First-principles data

When cubic CuAl3 (Pm-3m, no. 221) is calculated with EAM (force field), the volume is 13.7 Å³/atom. We ran DFT (PBEsol) on hexagonal HfMoN2 (P-6m2, no. 187) and found that its energy of formation is -1.13 eV/atom. When Fe2NiNO (I4mm) is calculated with DFT (PBE), the net moment is 1.38 μB/atom. When rhombohedral ordered Sn2.5Ge0.5C2 (R3m, no. 160) is calculated with SCAN, the density of states within about 0.2 eV of the Fermi level is 0.292 states/eV per atom. We ran DFT (PBEsol) on hexagonal LaPbP (P-6m2, no. 187) and found that its volume is 26.6 Å³/atom. We ran GFN1-xTB (tight binding) on In4PAs3 (P-43m) (+1.6% uniaxial strain along [111], other dimensions held) and found that its energy relative to the unstrained cell is 1.848 meV/atom and its uniaxial stress, positive in tension is 1.348 GPa. When rhombohedral Y3AlO6 (R3, no. 146) (biaxial ε∥ = +1.6%, (0001) plane) is calculated with DFT (PBEsol), the lattice constant a is 5.608 Å, the lattice constant c is 13.93 Å, the density is 5.114 g/cm³, the mean distance to the nearest neighbour is 2.047 Å, the shortest distance from O to its first shell of neighbours is 1.955 Å and the longest distance from O to its first shell of neighbours is 2.350 Å. When cubic WCu (Pm-3m, no. 221) is calculated with DFT (PBEsol), the energy of formation is 0.61 eV/atom. We ran DFT (PBEsol) on orthorhombic HfZrTi2O8 (C222, no. 21) and found that its lattice constant a is 5.491 Å, its lattice constant b is 10.09 Å, its lattice constant c is 5.491 Å, its density is 5.389 g/cm³, its mean distance to the nearest neighbour is 1.979 Å and its shortest distance from Ti to its first shell of neighbours is 1.967 Å. We ran AM05 on cubic CsRbPtI6 (F-43m, no. 216) (biaxial ε∥ = -2.4%, (111) plane) (remark: doubtful: the gap is so narrow that the bands may be inverted) and found that its mean electron mass is 0.34 m_e. We ran DFT (PBEsol) on tetragonal Hf2TiVO8 (P-42m, no. 111) (cell parameters taken from Hf2ZrTiO8) and found that its largest spin moment on one atom is 0.770 μB. We ran MACE-MPA-0+D3(BJ) (machine-learned potential) on orthorhombic Cs2Sn2Br3I3 (Pmmm, no. 47) and found that its bulk modulus is 20 GPa. When In (Pm-3m) is calculated with DFT (PBE), the density of states within about 0.2 eV of the Fermi level is 0.557 states/eV per atom and the mean Fermi velocity is 13.16 10⁵ m/s. We ran DFT (PBEsol) on LaZn (Pm-3m) and found that its volume is 25.1 Å³/atom. Experimentally, LaZn (Pm-3m) has a volume of 26.37 Å³/atom (diffraction). When monoclinic Bi5Sb3Te12 (Pm, no. 6) is calculated with PET-OMAD-S (machine-learned potential), the shear modulus (Hill average) is 8.42 GPa, the Young's modulus (Hill average) is 22.54 GPa, the Poisson's ratio (Hill average) is 0.338, the longitudinal speed of sound in a polycrystal is 2.151 km/s, the transverse speed of sound in a polycrystal is 1.064 km/s and the elastic Debye temperature is 111.0 K. When orthorhombic ordered Zr0.5Ti0.5Si2 (Amm2, no. 38) (under biaxial strain of +2.4% in the (001) plane, other dimensions fixed) is calculated with DFT (PBEsol), the density of states within about 0.2 eV of the Fermi level is 0.263 states/eV per atom, the energy relative to the unstrained cell is 19.52 meV/atom and the mean in-plane stress, positive in tension is 8.110 GPa.